Computed values

According to HSE06 hybrid DFT, Al4GaN4As (space group I-4m2) has a density of states within about 0.2 eV of the Fermi level of 0.074 states/eV per atom.
At the r2SCAN meta-GGA level, BaSrMgGa2Sb4 (space group #8) (on the lattice of BaSrMgGa2As4) shows a density of states within about 0.2 eV of the Fermi level of 0.319 states/eV per atom.
At the DFT (PBEsol) level, La6GdSe8 (space group #225) shows a spin polarisation near the Fermi level of -39.58 %, a shear modulus (Hill average) of 34.30 GPa, a Young's modulus (Hill average) of 87.56 GPa, an elastic constant C11 of 161.8 GPa, an elastic constant C12 of 16.94 GPa and an elastic constant C44 of 19.70 GPa.
At the r2SCAN meta-GGA level, alpha-silver gallium oxide (+1.6% uniaxial strain along [0001]) shows a volume of 12 Å³/atom. When unstrained AgGaO2 (Pna21) is measured, the volume is 13.59 Å³/atom (293 K, diffraction).
At the r2SCAN+D3(BJ) level, C6H6IN (space group #11) shows a formation energy of -0.1 eV/atom.
According to DFT (PBEsol), Cd4SSe2Te (space group #123) (at 1.5 GPa) has a density of states within about 0.2 eV of the Fermi level of 0.199 states/eV per atom.
According to DD-RSH-CAM, β-lead(II) oxide (space group #57) has a calculated smallest direct gap of 3.559 eV and a median energy of the optical transitions of 6.346 eV. In the lab, PbO (P4/nmm) shows a smallest direct gap of 2.84 eV (300 K, optical absorption).
According to GAM, hexagonal dysprosium oxide has a volume of 15 Å³/atom. In experiments on Dy2O3 (Ia-3), the volume is 15.01 Å³/atom (diffraction).